When Al₂Si₂O₇ (Fd3̄m) is calculated with r2SCAN, the volume is 8.3 Å³/atom.

When MnFe4Pt3 (Pm) (-1% biaxial strain in the (001) plane) is calculated with PBEsol, the volume is 12.5 Å³/atom.

We ran r2SCAN on Al₂ZnMg₃P₂N₈ (P1) and found that its volume is 10.6 Å³/atom.

We ran PBEsol on WC-type MoC ([11̄00] axis strained uniaxially by -2%) and found that its volume is 10.1 Å³/atom.

We ran LAK on TiS (P6̄m2) and found that its volume is 15.3 Å³/atom. Experiment gives TiS (R-3m) a volume of 14.86 Å³/atom (diffraction).

We ran PBEsol on Cr3Cu7 (C2/m) (remark: not the ground state) and found that its volume is 11.8 Å³/atom.

We ran PET-OMat-S (machine-learned potential) on NiAuCuIn (F-43m) and found that its volume is 15.2 Å³/atom.

We ran LDA on C₂HgN₂Se₂ (C2/m) (under 0.5 GPa) and found that its volume is 18.0 Å³/atom.

When InMnGaBr6 (P312) is calculated with PBEsol, the volume is 30.6 Å³/atom.

We ran r2SCAN on Cr₄V₃ (R3̄) and found that its volume is 12.0 Å³/atom.

We ran r2SCAN on anti-CdI2-type Ti₂O (P3̄m1) ([0001] axis strained uniaxially by +1%) and found that its volume is 12.2 Å³/atom.

When Nb₂Zr₂Si₃ (C2/m) is calculated with HISS, the volume is 17.7 Å³/atom.

We ran HSE06 on Mo₂Hf₅ (I4/mmm) and found that its volume is 20.5 Å³/atom.

We ran SevenNet-0 (machine-learned potential) on Ni₉TiZrY (R3m) (under biaxial strain of -2% in the (0001) plane) and found that its volume is 13.1 Å³/atom.

We ran LDA on D03 AlFe₃ (remark: doubtful) and found that its volume is 10.6 Å³/atom.

When SnCu (P6/mmm) is calculated with MACE-MPA-0 (machine-learned potential), the volume is 19.9 Å³/atom. Measurements on SnCu (P63/mmc) find a volume of 19.33 Å³/atom (diffraction).

When Ni3Co4Ag (Cm) is calculated with PET-OMat-S (machine-learned potential), the volume is 11.7 Å³/atom.

We ran BEEF-vdW on Nb2Fe2In (P4/mbm) and found that its volume is 15.6 Å³/atom.

When RbNCO (R3m) is calculated with r2SCAN, the volume is 23.0 Å³/atom.

We ran PET-MAD-S 1.6 (machine-learned potential) on β-cristobalite SiO2 (I-42d) (-1.2% biaxial strain in the (100) plane) and found that its volume is 14.5 Å³/atom. Experiment gives unstrained SiO2 (P3221) a volume of 12.54 Å³/atom (diffraction).

When Sn₂Cu₄Sr (I4/mcm) is calculated with HSE12s, the volume is 19.1 Å³/atom.

When SnMo₂ZrSe₈ (P2/m) (under 1 GPa) is calculated with GFN1-xTB (tight binding) (remark: doubtful: it relaxed to a cell whose proportions differ from the given one's by over 8%), the volume is 20.4 Å³/atom.

When W2Mo (Cmcm) is calculated with CHGNet 0.3.0 (machine-learned potential), the volume is 16.1 Å³/atom.

We ran r2SCAN on WZnPb₂O₆ (Fm3̄m) and found that its volume is 12.8 Å³/atom.

We ran MS1 on Ga₂InBP₄ (R3m) and found that its volume is 19.5 Å³/atom.

When TaSrNO₂ (Ima2) (under biaxial strain of -4.5% in the (001) plane) is calculated with SevenNet-l3i5 (machine-learned potential), the volume is 13.0 Å³/atom.

We ran SevenNet-l3i5 (machine-learned potential) on Ni₂AgCu₅ (I4/mmm) and found that its volume is 12.3 Å³/atom.

When Ga₃Ta₅ (I4/mcm) (under biaxial strain of +1.6% in the (110) plane) is calculated with PET-MAD-S 1.6 (machine-learned potential), the volume is 16.9 Å³/atom.

When CuYSi (P4/nmm) (under 3 GPa) is calculated with r2SCAN, the volume is 17.8 Å³/atom. Experimentally, CuYSi (P63/mmc) at ambient pressure has a volume of 18.49 Å³/atom (diffraction).

We ran PET-MAD-S 1.6 (machine-learned potential) on Ga₄AlPAs₄ (R3m) and found that its volume is 22.3 Å³/atom.

We ran PET-OMat-S (machine-learned potential) on L10 CoNi (P4/mmm) (started as Cmmm) and found that its volume is 10.8 Å³/atom.

When Cu₅TaTi₄ (P4/mmm) is calculated with PBEsol, the volume is 13.9 Å³/atom.